Calculations on triclinic Sn4Ge10SiC in P1, No. 1 (-1.5% (001) biaxial strain) with r2SCAN yield an energy relative to the unstrained structure of 4.817 meV atom⁻¹ and a direction-averaged in-plane stress σ_ip (positive for tension) of -2.131 GPa.
Calculations on NbSnS2Se2 in P-3m1 with vdW-DF-cx (remark: doubtful: it includes the strain energy of another functional's geometry) yield a formation energy of -0.70 eV per atom.
Calculations on orthorhombic RhSbS in Pmn21, No. 31 with BEEF-vdW (remark: without LO-TO splitting) yield a highest-frequency Γ mode without LO–TO splitting of 314 1/cm.
With r2SCAN+D3(BJ), we obtain for C18H4Cl4N4S4 in P-1 (at 2 GPa) (remark: doubtful: the cell isn't fully relaxed) an electron effective mass of 1.24 mₑ.
Calculations on LaZnGa in C2/m with HSE06 (remark: doubtful: it includes the strain energy of another functional's geometry) yield an energy relative to the Imm2 phase of -7.04 meV atom⁻¹.
Calculations on trigonal In2Mg2Se3Te2 in P-3m1, No. 164 (at the lattice parameters of Mg2In2S3Te2) with r2SCAN yield an electron effective mass of 0.27 mₑ.
Calculations on NbCo3Al2 in P4/mmm with WC yield a computed E_g of 0.00 eV.
With LDA, we obtain for monoclinic platinum molybdenum oxide PtMoO4 in P2/c, No. 13 a density of electronic states g(E) within roughly 0.4 eV on either side of the Fermi level of 0.409 states/eV per atom.
Calculations on hexagonal tin oxide SnO2 in P6222, No. 180 with rev-vdW-DF2 yield an average volume per atom of 23.0 Å³/atom. Experiment gives SnO2 (P42/mnm) a volume of 11.92 Å³/atom (diffraction).
Calculations on PbCrF4 in C2/m with r2SCAN yield a magnetization M of 0.67 Bohr magnetons per atom.
Calculations on ZrNi6Ge6 in P6/mmm with r2SCAN yield an average volume per atom of 13.3 Å³/atom.
Calculations on rhombohedral FeCl2F6 in R-3, No. 148 (at the lattice parameters of OsCl2F6) with r2SCAN+D3(BJ) yield a spin polarization near the Fermi level of 99.89 % and a largest atomic spin magnetic moment of 2.513 μB.